First-principles data

[DFT-PBEsol] CsPbI3 (Cmcm), -0.8% biaxial strain in the (001) plane: calculated smallest direct gap = 2.286 eV
[DFT (LDA)] corundum-type indium(III) oxide (R-3c): calculated smallest direct gap = 1.160 eV; vs lab value: In2O3 (cubic, Ia-3): band gap 2.8 eV
[DFT (r2SCAN)] InAl7As7P (Cm), under 2 GPa: calculated smallest direct gap = 1.737 eV
[hybrid DFT (HSE06)] delafossite cuprous aluminate (R-3m), +1% axial strain in the [1-100] direction: calculated smallest direct gap = 4.010 eV, energy relative to the unstrained cell = 0.587 meV/atom, uniaxial stress, positive in tension = 2.829 GPa
[hybrid DFT (HSE06)] Zn2GePbP4 (I-4): calculated smallest direct gap = 1.261 eV
[hybrid DFT (HSE06)] Rb2SiH6 (Fm-3m): calculated smallest direct gap = 3.567 eV, hole mass (harmonic mean over directions) = 1.419 m_e
[hybrid DFT (HSE06)] TiPtS4 (P2/m), under 1.5 GPa: calculated smallest direct gap = 1.129 eV
[RS-DDH] grumiplucite (HgBi2S4): calculated smallest direct gap = 1.750 eV; vs lab value: band gap 1.41 eV (powder, diffuse reflectance)
[M06-SX] C12H4F4Cl2O2 (P-1), at 4 GPa: calculated smallest direct gap = 2.546 eV
[Hartree-Fock] Ag4Cd2SiGeS8 (Pm), biaxial ε∥ = +1%, (001) plane: calculated smallest direct gap = 8.690 eV
[hybrid DFT (HSE06)] In6S7 (P21/m), +1.5% biaxial strain in the (001) plane, other dimensions held: calculated smallest direct gap = 0.993 eV; vs lab value: unstrained In6S7 (P21/m): band gap 0.93 eV (optical band-edge spectroscopy)
[QSGW] chlorine (Cl) (Cmce), +1.5% axial strain in the [100] direction (remark: doubtful: the cell may not be fully relaxed): calculated smallest direct gap = 7.556 eV
[HSE06+D3] montroydite (mercury(II) oxide): calculated smallest direct gap = 3.028 eV, hole mass (harmonic mean over directions) = 1.237 m_e
[hybrid DFT (HSE06)] GaIn2N3 (Amm2): calculated smallest direct gap = 1.183 eV
[hybrid DFT (HSE06)] CaP2O4 (I4/mmm): calculated smallest direct gap = 2.009 eV, hole mass (harmonic mean over directions) = 0.727 m_e
[GW (G0W0@r2SCAN)] HfGa2F8 (C2/m): calculated smallest direct gap = 7.430 eV
[QSGW] SrLa2SnO6 (R3): calculated smallest direct gap = 6.680 eV
[DFT-PBEsol] Rb2KAu3Bi2 (R-3m): calculated smallest direct gap = 1.087 eV
[RS-DDH] KLaI4 (P4/mmm): calculated smallest direct gap = 3.900 eV
[HSE12] Li2CdSiS2Se2 (Cc), biaxial ε∥ = +0.75%, (001) plane: calculated smallest direct gap = 3.325 eV
[rVV10] C4H5IN2O (P-1), under 2 GPa: calculated smallest direct gap = 3.317 eV
[PBE0] KBe4As2P (C2/m): calculated smallest direct gap = 2.273 eV
[LDA+SOC] BeTe (F-43m), -0.8% biaxial strain in the (111) plane: calculated smallest direct gap = 3.122 eV; vs lab value: unstrained BeTe (zinc blende, F-43m): smallest direct gap 4.1 eV (300 K, optical reflection)
[HSE06+D3(BJ)] Zn2Sc2S2Se3 (P-3m1), at the lattice parameters of Zn2Al2S2Se3: calculated smallest direct gap = 1.423 eV
[r2SCAN-L] TeOI2 (P21/c), under 1 GPa: calculated smallest direct gap = 0.844 eV
[PBEsol+SOC] Na2MgH4 (I4/mmm): calculated smallest direct gap = 3.826 eV
[RS-DDH] chalcopyrite AgGaS2 (I-42d), -0.8% biaxial strain in the (110) plane: calculated smallest direct gap = 2.213 eV; vs lab value: unstrained AgGaS2 (chalcopyrite, I-42d): band gap 2.7 eV (298 K)
[r2SCAN+D3(BJ)] C6H6O4 (P21), under 1 GPa: calculated smallest direct gap = 3.573 eV
[DD-RSH-CAM] alpha-PbO2-type germania: calculated smallest direct gap = 5.673 eV; vs lab value: GeO2 (rutile, P42/mnm): band gap 4.68 eV
[rVV10] CH8N4O4Te (P-1), biaxial ε∥ = +2%, (100) plane: calculated smallest direct gap = 2.479 eV
[TM] CdIn2GeP4 (I-42m), on the lattice of CdIn2GeAs4: calculated smallest direct gap = 0.312 eV
[HSE06+D3(BJ)] Se2I (C2/m): calculated smallest direct gap = 1.492 eV